Simulation summary

Task: estimate the B1WC result for Li2PbGeS3Se (Cm).
Answer: calculated bandgap energy 2.88 eV

Q: What does r²SCAN give for zircon GdVO4 (+1.5% [110] uniaxial strain)?
A: The calculated bandgap energy is 3.29 eV.

Q: What does GGA-PBEsol give for CrSn12 (Im-3)?
A: The magnetic moment per atom is 0.25 μB/atom.

Q: What does r²SCAN give for Sr2TeSeV4O16 (C2/m) (+0.5% [100] uniaxial strain)?
A: The maximum distance from O to its first-shell neighbors is 1.764 Å and the mean ε_trans is -0.051 %.

Task: estimate the PET-MAD-S 1.6 (machine-learned potential) result for Pb2I3Br (P-3m1) (remark: without LO-TO splitting).
Answer: maximum zone-center phonon frequency (no LO-TO splitting) 123 cm-1

Task: estimate the vdW-DF3-opt2 result for HfZrPtS6 (P3m1).
Answer: E_f -1.32 eV/atom

Task: estimate the r2SCAN+rVV10 result for C10H10Br2N2Pd (C2/m) (-3% equibiaxial strain in (100)) (remark: doubtful).
Answer: hole effective mass (harmonic mean over directions) 2.835 m₀

Task: estimate the r²SCAN result for Ir (+1.5% equibiaxial strain in (110)).
Answer: mean atomic volume 14.6 Å³ per atom
Experiment gives unstrained Ir (Fm-3m) a volume of 14.15 Å³/atom (diffraction).